Simulation summary

We ran DFT-PBE on MgO3Zn2 [P-3m1] (at 9 GPa) (remark: without LO-TO splitting) and found that its maximum zone-center phonon frequency (no LO-TO splitting) is 577 cm-1.
When B1 InN is calculated with DFT-PBE (remark: without LO-TO splitting), the maximum zone-center phonon frequency (no LO-TO splitting) is 240 cm-1. In experiments on InN (F-43m), the highest zone-centre phonon is 457 cm⁻¹ (film, Raman scattering).
We ran DFT-PBE on AlAs2Ga2Sb [P3m1] (remark: without LO-TO splitting) and found that its maximum zone-center phonon frequency (no LO-TO splitting) is 318 cm-1.
We ran PET-OMat-S (machine-learned potential) on GeSi11 [R3] (remark: without LO-TO splitting) and found that its maximum zone-center phonon frequency (no LO-TO splitting) is 500 cm-1.
We ran MACE-MPA-0 (machine-learned potential) on CsLaO2 [P4mm] (remark: doubtful: it relaxed to a cell whose proportions differ from the given one's by over 8%; without LO-TO splitting) and found that its maximum zone-center phonon frequency (no LO-TO splitting) is 307 cm-1.
When c-O2Zr (at 16 GPa) is calculated with DFT-PBE (remark: without LO-TO splitting), the maximum zone-center phonon frequency (no LO-TO splitting) is 597 cm-1. Measurements on O2Zr (monoclinic, P21/c) at ambient pressure find a highest zone-centre phonon of 753 cm⁻¹ (powder, Raman spectroscopy).
When 1T-HfSe2 [P-3m1] (-4.5% biaxial strain in the (0001) plane, other dimensions held) is calculated with optB86b-vdW (remark: without LO-TO splitting), the maximum zone-center phonon frequency (no LO-TO splitting) is 234 cm-1.
When KLaO6Ti2 [P4/mmm] is calculated with DFT-PBE (remark: without LO-TO splitting), the maximum zone-center phonon frequency (no LO-TO splitting) is 707 cm-1.
When tetragonal perovskite HfO3Sr is calculated with DFT-PBE (remark: without LO-TO splitting), the maximum zone-center phonon frequency (no LO-TO splitting) is 803 cm-1.
When CdBeF4 [Cmmm] is calculated with PET-MAD-S 1.6 (machine-learned potential) (remark: without LO-TO splitting), the maximum zone-center phonon frequency (no LO-TO splitting) is 815 cm-1.
When HfSi5N8 [Pm] is calculated with GFN1-xTB (tight binding) (remark: without LO-TO splitting), the maximum zone-center phonon frequency (no LO-TO splitting) is 964 cm-1.
We ran PET-OMAD-S (machine-learned potential) on zinc blende CGe (+1.2% uniaxial strain along [111]) (remark: without LO-TO splitting) and found that its maximum zone-center phonon frequency (no LO-TO splitting) is 654 cm-1.
We ran DFT-PBEsol on AlFePdRh [Pmmm] (remark: not the ground state; without LO-TO splitting) and found that its maximum zone-center phonon frequency (no LO-TO splitting) is 301 cm-1.
We ran rVV10 on Br3NbO [C2/m] (remark: without LO-TO splitting) and found that its maximum zone-center phonon frequency (no LO-TO splitting) is 750 cm-1.
When 4H-SZn [P6_3mc] (started as P63mc (form 2)) is calculated with DFT-PBE (remark: without LO-TO splitting), the maximum zone-center phonon frequency (no LO-TO splitting) is 325 cm-1. Experiment gives SZn (F-43m) a highest zone-centre phonon of 276.9 cm⁻¹ (inelastic neutron scattering at room temperature).
We ran DFT-PBE on hexagonal-diamond Ge [P63/mmc] (+1% uniaxial strain along [11-20]) (remark: without LO-TO splitting) and found that its maximum zone-center phonon frequency (no LO-TO splitting) is 275 cm-1. Experiment gives unstrained Ge (4-layer polytype, P63/mmc) a highest zone-centre phonon of 299 cm⁻¹ (powder, Raman).
When Re3Ru5 [Pmm2] is calculated with MACE-MPA-0 (machine-learned potential) (remark: without LO-TO splitting), the maximum zone-center phonon frequency (no LO-TO splitting) is 191 cm-1.
When Rh3Si2 [P-3m1] (-2% biaxial strain in the (0001) plane) is calculated with DFT-r2SCAN (remark: without LO-TO splitting), the maximum zone-center phonon frequency (no LO-TO splitting) is 394 cm-1.
We ran DFT-PBEsol on Al2NiRu [P4/mmm] (-1.5% uniaxial strain along [100]) (remark: without LO-TO splitting) and found that its maximum zone-center phonon frequency (no LO-TO splitting) is 384 cm-1.
When HgTiNSb [P3m1] is calculated with PET-MAD-S 1.6 (machine-learned potential) (remark: doubtful: it relaxed to a cell whose proportions differ from the given one's by over 8%; without LO-TO splitting), the maximum zone-center phonon frequency (no LO-TO splitting) is 768 cm-1.
When PbZnO2 [P4/nmm] is calculated with PBE+D3(BJ) (remark: without LO-TO splitting), the maximum zone-center phonon frequency (no LO-TO splitting) is 518 cm-1.
When NiAs-type CrSb [P6_3/mmc] (at 15 GPa) is calculated with DFT-PBEsol (remark: without LO-TO splitting), the maximum zone-center phonon frequency (no LO-TO splitting) is 310 cm-1.
We ran DFT-PBEsol on GaAl2B3N6 [P3m1] (+3% shear strain between [11-20] and [1-100]) (remark: without LO-TO splitting) and found that its maximum zone-center phonon frequency (no LO-TO splitting) is 1207 cm-1.
When 3R-MoS2 [R3m] (-1.5% biaxial strain in the (0001) plane) is calculated with PBE+D3(BJ) (remark: without LO-TO splitting), the maximum zone-center phonon frequency (no LO-TO splitting) is 470 cm-1. As measured, unstrained MoS2 (P63/mmc) has a highest zone-centre phonon of 470 cm⁻¹ (300 K, infrared reflectivity).
When O4PbSr2 [Pbam] is calculated with DFT-PBEsol (remark: without LO-TO splitting), the maximum zone-center phonon frequency (no LO-TO splitting) is 513 cm-1.
When CuAu-ordered AgInSe2 is calculated with DFT-r2SCAN (remark: without LO-TO splitting), the maximum zone-center phonon frequency (no LO-TO splitting) is 210 cm-1. When AgInSe2 (I-42d) is measured, the highest zone-centre phonon is 219 cm⁻¹ (single crystal, polarised far-infrared reflectivity at room temperature).
When Ge3MoSi3W2 [Cm] is calculated with SevenNet-0 (machine-learned potential) (remark: without LO-TO splitting), the maximum zone-center phonon frequency (no LO-TO splitting) is 300 cm-1.
We ran MACE-MPA-0 (machine-learned potential) on ordered Ba0.5Sr0.5Sb2O6 [P2/m] (remark: without LO-TO splitting) and found that its maximum zone-center phonon frequency (no LO-TO splitting) is 664 cm-1.
When AlB2-type HfB2 [P6/mmm] (+2.4% biaxial strain in the (0001) plane) is calculated with PW91 (remark: without LO-TO splitting), the maximum zone-center phonon frequency (no LO-TO splitting) is 703 cm-1.
When BrLaS4Sc2 [P4/mmm] (+1.5% shear strain between [001] and [100]) is calculated with DFT-PBEsol (remark: without LO-TO splitting), the maximum zone-center phonon frequency (no LO-TO splitting) is 314 cm-1.
We ran DFT-PBEsol on c-Na3PS4 (+1.5% uniaxial strain along [111]) (remark: without LO-TO splitting) and found that its maximum zone-center phonon frequency (no LO-TO splitting) is 515 cm-1. As measured, unstrained Na3PS4 (P-421c) has a highest zone-centre phonon of 570 cm⁻¹ (powder, 100 K, Raman).
When ordered Cd0.5Zn0.5S0.5Se0.5 [Pmm2] (+2.25% biaxial strain in the (100) plane, other dimensions held) is calculated with MACE-MPA-0 (machine-learned potential) (remark: without LO-TO splitting), the maximum zone-center phonon frequency (no LO-TO splitting) is 235 cm-1.